Calculated properties

[r2SCAN+D4] PO2Cl3 (space group No. 7): energy of formation = -1.1 eV per atom
[an optimally tuned hybrid (PBE-based, with a spin-orbit correction)] TaCuRb2S4 (space group No. 22): calculated excess of the least direct gap over the band gap, by the optimally tuned hybrid = 0.27 eV
[HSE06] InBaSiF (space group No. 129): calculated band gap = 0.0 eV
[r2SCAN] K5Na7O6 (space group C2): energy of formation = -1.2 eV per atom
[r2SCAN+D4] SbCH3Cl2 (space group No. 11): volume = 18 Å³ per atom
[PBE] FeGdSi (space group No. 129): energy of formation = -0.6 eV per atom
[r2SCAN] BaPt3H6 (space group P6/mmm): energy of formation = -0.3 eV per atom
[PBE] BeNi6Si2 (space group No. 189): energy of formation = -0.4 eV per atom
[r2SCAN] Li2BaSi (space group Pmmn): volume = 25 Å³ per atom [lab value: volume = 25.00 Å³/atom (diffraction)]
[HSE06] NiAs-type BaO (space group No. 194): energy of formation = -2.5 eV per atom [lab value: BaO (Fm-3m): formation enthalpy = -553.5 kJ/mol]
[PBE] AgCl9 (space group No. 1): net moment = 0.0 μB per atom
[r2SCAN] NbMnSi (space group Pnma): density = 6.90 g/cm³, energy above competing phases = -82 meV/atom, cohesive energy = 5.39 eV/atom, states at Fermi level = 0.30 per eV per atom
[r2SCAN] SnCr3Cs2O12 (space group No. 155): density = 4.02 g/cm³, energy above competing phases = 26 meV/atom, cohesive energy = 4.65 eV/atom
[r2SCAN] Mn5Rb2O10 (space group No. 12): density = 5.06 g/cm³, energy above competing phases = 17 meV/atom, cohesive energy = 4.76 eV/atom
[HSE06] Hg4CdO5 (space group C2): calculated band gap = 1.3 eV
[anisotropic Eliashberg theory in PBEsol] RuRe (space group No. 51): superconducting temperature by anisotropic Eliashberg theory = 1.8 K